Calculated properties

BaCa$_{15}$Bi$_{32}$O$_{64}$ (space group C2/m, No. 12), no spin by r2SCAN+rVV10 -> atomic volume 17.1 Å^3/atom
Sn$_3$WO$_6$ (space group C2/c, No. 15), interstitial Cl by the study of a defect (r2SCAN+rVV10, against HSE06's band edges) -> ΔE$_f$ of the defect at midgap under optimal growth conditions for its formation 1.65 eV, interstitial E$_f$ at E$_F$ = E$_g$/2 (elemental chemical potential) -0.18 eV
ScCo (space group Pm$\bar{3}$m, No. 221) by r2SCAN, harmonic -> frequency of the lowest-lying optic mode at the Brillouin-zone centre (r²SCAN, imaginary taken as negative) 220 1/cm, ω$_{max}$(Γ) (r2SCAN, no LO-TO splitting) 229 1/cm, ω$_{min}$ at cell-doubling q-points (r2SCAN, negative if imaginary) 143 1/cm, frequency of the most unstable phonon mode from r2SCAN (negative, or 0 if all modes are stable) 0 1/cm, upper limit of the r2SCAN phonon spectrum 314 1/cm, average phonon frequency ⟨ω⟩ calculated with r2SCAN 193 1/cm
TbGa$_3$ (space group P6$_3$/mmc, No. 194) by r2SCAN -> bulk modulus K 79 GPa
SmRhBi (space group Pnma, No. 62) by r2SCAN (remark: 4f moments left out) -> net magnetization 0.00 μ_B/atom
CuPaF$_6$ (space group R$\bar{3}$, No. 148), (2$\bar{1}$$\bar{1}$6)-oriented surface by r2SCAN+rVV10 -> surface energy σ 0.31 J m⁻²
AgReO4 (space group I41/a) by r2SCAN -> ρ 7.12 g/cm^3, decomposition energy ΔE$_d$ (compound minus competing phases) -147 meV/atom, cohesive energy (E$_{coh}$) 4.99 eV/atom [observed: density = 6.933 g/cm³]
Ba4CeMn3O12 (space group R-3m) by r2SCAN+U -> bulk modulus K 124 GPa
CrTe$_5$ (space group P2/m, No. 10), scheme: MBD-FI, parts: layers by HSE06+MBD-FI (on r2SCAN+rVV10's structures) -> exfoliation energy E$_{exf}$ from HSE06 with the MBD-FI dispersion correction 21.61 meV Å⁻²
CaAl$_5$ (space group P6/mmm, No. 191), (20$\bar{2}$1)-oriented surface by r2SCAN+rVV10 -> surface energy σ 0.96 J m⁻²
Ta$_4$C$_3$ (space group R3m, No. 160) by r2SCAN -> O adsorption energy (r2SCAN) -2.669 eV
V$_6$ReGa (space group Pm$\bar{3}$, No. 200), (210)-oriented surface by r2SCAN -> work function Φ 4.15 eV
CdAs2O6 (space group P-31m), (10-12) surface by r2SCAN -> ionization potential 7.63 eV
Sr$_2$CuO$_2$Cl (space group R$\bar{3}$m, No. 166) by r2SCAN -> atomic volume 21.2 Å^3/atom [observed: Sr2CuO2Cl (P3121): volume = 21.34 Å³/atom (diffraction)]
HfZr$_{15}$O$_{32}$ (space group I$\bar{4}$2m, No. 121) by HSE06 -> theoretical band-gap energy 5.73 eV
Hf$_2$Al (space group I4/mcm, No. 140), (001)-oriented surface by PBEsol -> work function Φ 4.49 eV
Zr$_7$OsPd$_{16}$Ga$_8$ (space group Fm$\bar{3}$m, No. 225) by r2SCAN -> ρ 9.87 g/cm^3, decomposition energy ΔE$_d$ (compound minus competing phases) 140 meV/atom, cohesive energy (E$_{coh}$) 4.88 eV/atom, density of states at the Fermi level 0.65 per eV per atom
Ba$_3$Rh$_4$Zn$_4$ (space group I$\bar{4}$3m, No. 217), (110)-oriented surface by r2SCAN -> surface energy σ 0.91 J m⁻²
Ba$_2$Al$_7$Si (space group P4mm, No. 99) by r2SCAN -> current spin polarization P (majority minus minority) 0.00 %, ħω_p (minimum over directions) 1.66 eV, intraband plasma frequency maximised over crystal directions 4.56 eV, resistivity–MFP product 25.9 10⁻¹⁶ Ω m², ρ$_{0λ}$ along the optimal transport axis 18.8 10⁻¹⁶ Ω m², resistivity–mean free path product along the least favorable axis 105.9 10⁻¹⁶ Ω m²
BaGaN (space group C2/m, No. 12), neutral vacancy on the N sublattice, N-rich by r2SCAN -> E$_f$ 1.29 eV
Cs2ZrGe3O9 (space group P63/m) by r2SCAN -> net magnetization 0.00 μ_B/atom
NbSe$_5$ (space group C2/m, No. 12), (20$\bar{1}$)-oriented surface by rev-vdW-DF2 -> work function Φ 4.94 eV
Mg$_3$Cd$_2$In$_6$ (space group P$\bar{1}$, No. 2) by r2SCAN+rVV10 -> elongation of the equilibrium crystal shape 1.04, flatness of the Wulff construction 1.05, percentage of total facet area from the dominant form in the equilibrium morphology 23 %, surface energy weighted by Wulff facet area fractions 0.61 J m⁻², energy of formation of a 5 nm nanocrystal 0.067 eV/atom, sphericity of the Wulff shape 0.92
ZrTaN$_3$ (space group Pnma, No. 62), As incorporated on the Zr sublattice by r2SCAN, against HSE06's band edges -> donor ionization energy 0.09 eV, acceptor level above the VBM 0.38 eV, deepest defect transition level, from the nearer of the VBM and CBM 0.09 eV
GeAs (space group C2/m, No. 12) by r2SCAN -> ρ 4.75 g/cm^3, decomposition energy ΔE$_d$ (compound minus competing phases) -13 meV/atom, cohesive energy (E$_{coh}$) 3.42 eV/atom [observed: density = 5.37 g/cm³ (SiAs type, directly measured density)]
SrZn$_4$Ge$_3$ (space group P4/mmm, No. 123), (112)-oriented surface by r2SCAN -> work function Φ 4.21 eV
Sb$_2$S (space group P$\bar{3}$m1, No. 164) by r2SCAN+D4 -> elongation of the equilibrium crystal shape 1, flatness of the Wulff construction 2.22, percentage of total facet area from the dominant form in the equilibrium morphology 46 %, surface energy weighted by Wulff facet area fractions 0.31 J m⁻², energy of formation of a 5 nm nanocrystal -0.029 eV/atom, sphericity of the Wulff shape 0.84
Ca$_5$Ga$_6$O$_{14}$ (space group Cmc2$_1$, No. 36), interstitial Fe by r2SCAN, against HSE06's band edges -> donor ionization energy 1.03 eV, acceptor level above the VBM 4.16 eV, deepest defect transition level, from the nearer of the VBM and CBM 1.59 eV
LiNi3O4 (space group C2/m), (100) surface by r2SCAN+U -> E$_{ads}$(NH$_3$) on a metal or metalloid ion -1.35 eV
RhPd2 (space group I4/mmm), (103) surface by RPBE -> surface energy σ 1.27 J m⁻²
AlHf$_{15}$N$_8$ (space group Imm2, No. 44) by r2SCAN -> E$_{form}$ -1.25 eV/atom
antifluorite Mg$_2$C by r2SCAN -> elongation of the equilibrium crystal shape 1, flatness of the Wulff construction 1, percentage of total facet area from the dominant form in the equilibrium morphology 100 %, surface energy weighted by Wulff facet area fractions 0.97 J m⁻², energy of formation of a 5 nm nanocrystal 0.275 eV/atom, sphericity of the Wulff shape 0.85